Simulation summary

When Ni9CuAg2 (C2/m, #12) is calculated with r²SCAN, the E_form is 0.2 eV/atom.
When Si3Ge7 (R3m, #160) is calculated with Tersoff (force field) (remark: without LO-TO splitting), the highest-frequency Γ mode without LO–TO splitting is 495 cm⁻¹.
When Li3Ti3Ir3SnSi2 (Imm2, #44) (+1.5% isotropic strain within the (100) plane) is calculated with r²SCAN+D3(BJ)-ATM+SOC, the atomic volume is 14 Å³ per atom.
We ran LDA on Cd2Mg2STe3 (Pmm2, #25) and found that its computed bandgap is 1.2 eV.
We ran GFN1-xTB (tight binding) on boron phosphide (P4_2/mnm, #136) (remark: without LO-TO splitting) and found that its highest-frequency Γ mode without LO–TO splitting is 819 cm⁻¹. As measured, BP (zinc blende, F-43m) has a highest zone-centre phonon of 794 cm⁻¹ (300 K, Raman scattering).
We ran r²SCAN+rVV10 on Sc3BiSeTe5 (Cm, #8) (+2% isotropic strain within the (100) plane) (remark: without LO-TO splitting) and found that its highest-frequency Γ mode without LO–TO splitting is 250 cm⁻¹.
When AuCuSb (F-43m, #216) (using the AuSnSb cell parameters) is calculated with MS-B86bl, the density of electronic states g(E) within roughly 0.2 eV on either side of the Fermi level is 0.425 states/eV per atom and the average Fermi velocity is 7.850 10⁵ m/s.
We ran PBEsol+D3(BJ) on Ga2GeSe (I-42d, #122) (at p = 6 GPa) and found that its computed minimum direct energy gap is 0.976 eV.
We ran optB86b-vdW on MgZr2N (R3m, #160) (remark: doubtful: it includes the strain energy of another functional's geometry) and found that its E_form is -1.0 eV/atom.
When Ti6AgAl (P-6m2, #187) is calculated with PET-OMat-S (machine-learned potential), the E_form is -0.1 eV/atom.
When AlGa4N5 (I4/m, #87) is calculated with HSE, the computed bandgap is 2.5 eV. As measured, Al0.2Ga0.8N (alloy, wurtzite, P63mc) has a band gap of 3.88 eV (film, 295 K, optical transmission).
We ran rVV10 on SnBrI3 (P2_1, #4) (at p = 1 GPa) and found that its lattice parameter along the a axis is 6.933 Å, its unit-cell parameter b is 6.854 Å, its unit-cell edge length c is 8.288 Å, its crystallographic density D_x is 4.886 g/cm3, its nearest-neighbor distance averaged over all atoms is 2.649 Å and its d_min(Br–first shell) is 2.524 Å.
We ran PET-MAD-S 1.6 (machine-learned potential) on Cu2Al2Se3Te (C2, #5) and found that its arithmetic mean of the Voigt and Reuss shear moduli is 26.20 GPa, its aggregate Young's modulus Y (VRH) is 68.85 GPa, its ν (Hill average) is 0.314, its v_L (polycrystal) is 4.428 km s⁻¹, its transverse acoustic velocity v_T in polycrystalline form is 2.307 km s⁻¹ and its Debye temperature from elastic constants is 270.2 K.
We ran rMS-RPBEl on Cs2AuAlH6 (Cm, #8) (remark: doubtful: it includes the strain energy of another functional's geometry) and found that its E_form is -0.2 eV/atom.
When Sc3InO (Pmmm, #47) is calculated with rev-vdW-DF2, the atomic volume is 18 Å³ per atom.
When InAl6P4Sb3 (Cm) is calculated with r²SCAN, the E_form is -0.4 eV/atom.
We ran GGA-PBEsol on Y3Ni2Au (P4/mmm, #123) (using the Y3Ni2Cu cell parameters) and found that its min. optical phonon freq. at Γ (imag. as negative) is 55.23 cm⁻¹.
When Ba2MgSeO6 (Fm-3m) is calculated with r²SCAN, the atomic volume is 13 Å³ per atom.
When titanium dioxide (P2_1/c, #14) (using the HfO2 cell parameters) is calculated with r²SCAN, the nearest-neighbor distance averaged over all atoms is 1.849 Å and the mean Ti-site bond distance (CN = 7) is 2.187 Å.
When In3BN3P (P3m1, #156) is calculated with GGA-PBEsol, the atomic volume is 15 Å³ per atom.
When HfTaN (Pmn2_1, #31) is calculated with SOGGA, the atomic volume is 14 Å³ per atom.
We ran PBEsol+SOC on W2Cr3Fe (Amm2, #38) and found that its density of electronic states g(E) within roughly 0.2 eV on either side of the Fermi level is 0.995 states/eV per atom, its maximum spin magnetic moment on a single atom is 1.758 μ_B and its magnitude of the largest atomic orbital magnetic moment is 0.082 μ_B.
We ran PBEsol+D3 on Sr4O3F2 (C2/m, #12) and found that its m_e* is 0.46 m₀.
We ran WC on CuNiP (P4/nmm, #129) (remark: doubtful: it includes the strain energy of another functional's geometry) and found that its E_form is -0.3 eV/atom.